{"formula": "Cd2CrO4", "sg": "I4/mmm", "xc": "DFT-PBE", "atomic volume [Å³ per atom]": 12}
{"formula": "Li2PtH4", "sg": "I4/mmm", "xc": "DFT-PBEsol", "compression modulus [GPa]": 36}
{"formula": "Pb4ZnSe5", "sg": "I4/mmm", "xc": "DFT-PBEsol", "remark": "doubtful: the gap is so narrow that the bands may be inverted", "direction-averaged hole mass m_h (harmonic mean) [mₑ]": 0.316}
{"formula": "Zr2CN", "sg": "R-3m", "case": "+1.5% biaxial strain in the (0001) plane, other dimensions held", "xc": "DFT-PBEsol", "N(E) within ~0.2 eV of E_F [states/eV per atom]": 0.259, "⟨v_F⟩ [10⁵ m/s]": 7.994, "energy difference ΔE with respect to the unstrained lattice [meV per atom]": 9.986, "average in-plane stress (tensile positive) [GPa]": 8.588}
{"formula": "ordered Mg0.5Zn0.5Br2", "sg": "Cmmm", "xc": "PBEsol+D3(BJ)", "direction-averaged hole mass m_h (harmonic mean) [mₑ]": 1.041}
{"formula": "NaHZnP2O7", "sg": "P-1", "experiment": "volume 10.75 Å³/atom (diffraction)", "xc": "SevenNet-l3i5 (machine-learned potential)", "atomic volume [Å³ per atom]": 11}
{"formula": "RbCuTiN2", "sg": "P-4m2", "xc": "PET-OMat-S (machine-learned potential)", "C11 [GPa]": 169.0, "C12 [GPa]": 75.64, "C13 [GPa]": 23.82, "C33 [GPa]": 113.1, "C44 [GPa]": -5.08}
{"formula": "HfSn2SiO8", "sg": "Cmmm", "case": "+1.5% biaxial strain in the (001) plane", "xc": "DFT-PBEsol", "atomic volume [Å³ per atom]": 11}
{"formula": "Pt8Al2Te", "sg": "P4/mmm", "xc": "DFT-PBEsol", "theoretical density [g cm⁻³]": 16.55, "average distance from each atom to its closest neighbor [Å]": 2.724, "lattice parameter a [Å]": 3.919, "cell parameter along the c axis [Å]": 11.38, "mean distance d_avg of the 12 nearest atoms from the Al site [Å]": 2.746}
{"formula": "diamond-cubic Ge", "sg": "Fd-3m", "experiment": "shear modulus 54.8 GPa, Young's modulus 130.3 GPa (cubic, 298 K), Poisson's ratio 0.28, Vickers hardness 780 kgf/mm² (diamond)", "xc": "DFT-r2SCAN", "Voigt–Reuss–Hill shear modulus [GPa]": 54.48, "polycrystalline Young's modulus (Hill) [GPa]": 130.6, "structural energy difference relative to the Pm-3m form [meV per atom]": -355.6, "ν_H": 0.199, "H_V (empirical estimate) [GPa]": 8.227}
{"formula": "HgSiCS", "sg": "P3m1", "xc": "DFT-PBEsol", "atomic volume [Å³ per atom]": 16}
{"formula": "PbHg5S6", "sg": "Pm", "xc": "DFT-PBE", "remark": "doubtful", "direction-averaged hole mass m_h (harmonic mean) [mₑ]": 1.288}
{"formula": "FeC2N2O2", "sg": "C2/m", "xc": "r2SCAN+rVV10", "remark": "doubtful", "direction-averaged hole mass m_h (harmonic mean) [mₑ]": 4.297}
{"formula": "HfZr2Ti2N5", "sg": "R-3m", "case": "+2% uniaxial strain along [0001]", "xc": "DFT-PBEsol", "mean lateral strain ε_lat [%]": -0.566}
{"formula": "Pd2GeSi", "sg": "P21", "xc": "DFT-PBEsol", "N(E) within ~0.2 eV of E_F [states/eV per atom]": 0.297}
{"formula": "Li2NbSe2", "sg": "P-4m2", "case": "P-4m2 order with 67% unlike pairs", "xc": "rev-vdW-DF2", "atomic volume [Å³ per atom]": 21}
{"formula": "potassium nonachlorodimolybdate(III)", "sg": "P6_3/mmc", "case": "+3.6% biaxial strain in the (0001) plane, other dimensions held", "xc": "DFT-PBE", "magnetic moment per atom [μB/atom]": 0.3}
{"formula": "ordered In0.8Al0.2P", "sg": "Imm2", "case": "at 2 GPa", "xc": "AM05", "direction-averaged hole mass m_h (harmonic mean) [mₑ]": 0.190}
{"formula": "Zn5STe4", "sg": "R3m", "xc": "DFT-PBEsol", "CBM effective mass [mₑ]": 0.11}
{"formula": "ordered Ge0.25Si0.75O2", "sg": "P2/m", "xc": "revPBE", "atomic volume [Å³ per atom]": 9}
{"formula": "Ti2Pd3", "sg": "Cmcm", "case": "+1.2% shear strain between [010] and [001]", "xc": "SevenNet-l3i5 (machine-learned potential)", "energy difference ΔE with respect to the unstrained lattice [meV per atom]": -0.009, "stress in shear [GPa]": -0.027}
{"formula": "CsCl-type RuSi", "sg": "Pm-3m", "experiment": "RuSi (phase not stated): formation enthalpy -67 kJ/mol (298 K)", "xc": "TPSS", "formation energy [eV/atom]": -0.7}
{"formula": "WSiC2", "sg": "Pmn21", "case": "+2.25% biaxial strain in the (010) plane", "xc": "PET-OMAD-S (machine-learned potential)", "atomic volume [Å³ per atom]": 12}
{"formula": "Ta3NbO10", "sg": "Pm", "case": "+3% biaxial strain in the (100) plane", "xc": "DFT-PBE", "calculated minimum direct band gap [eV]": 2.032}
{"formula": "ordered Sn0.125Si0.875", "sg": "Amm2", "case": "+2% biaxial strain in the (001) plane, other dimensions held", "xc": "CHGNet 0.3.0 (machine-learned potential)", "frequency of the lowest Γ-point optical mode (negative values denote imaginary frequencies) [cm^-1]": 58.97}
{"formula": "ordered Hf0.25Zr0.75O2", "sg": "Pmm2", "case": "+2.4% biaxial strain in the (100) plane, other dimensions held", "xc": "DFT-PBEsol", "CBM effective mass [mₑ]": 0.82}
{"formula": "rock salt titanium mononitride", "experiment": "volume 9.51 Å³/atom (diffraction)", "xc": "RPBE", "atomic volume [Å³ per atom]": 10}
{"formula": "ordered Ge0.625Si0.375", "sg": "Cm", "case": "-3% uniaxial strain along [010]", "xc": "GFN1-xTB (tight binding)", "energy difference ΔE with respect to the unstrained lattice [meV per atom]": 7.440, "uniaxial stress (tension positive) [GPa]": -3.351}
{"formula": "Hf2MoN3", "sg": "P-3m1", "xc": "PET-OMAD-S (machine-learned potential)", "formation energy [eV/atom]": -1.4}
{"formula": "ZrPtS4", "sg": "P2/m", "case": "-3% biaxial strain in the (100) plane, other dimensions held", "xc": "DFT (LDA)", "energy difference ΔE with respect to the unstrained lattice [meV per atom]": 20.22, "average in-plane stress (tensile positive) [GPa]": -6.130}
{"formula": "anatase (titania)", "experiment": "volume 11.37 Å³/atom (298 K, diffraction)", "xc": "DFT-PBE", "atomic volume [Å³ per atom]": 12}
{"formula": "cubic CuRh2O4", "case": "at 6 GPa", "experiment": "CuRh2O4 (tetragonally distorted spinel, I41/amd) at ambient pressure: ordered moment 0.56 μB (powder, for Cu, 4 K, neutron scattering)", "xc": "PW91+U", "largest atomic spin magnetic moment [μ_B]": 0.196}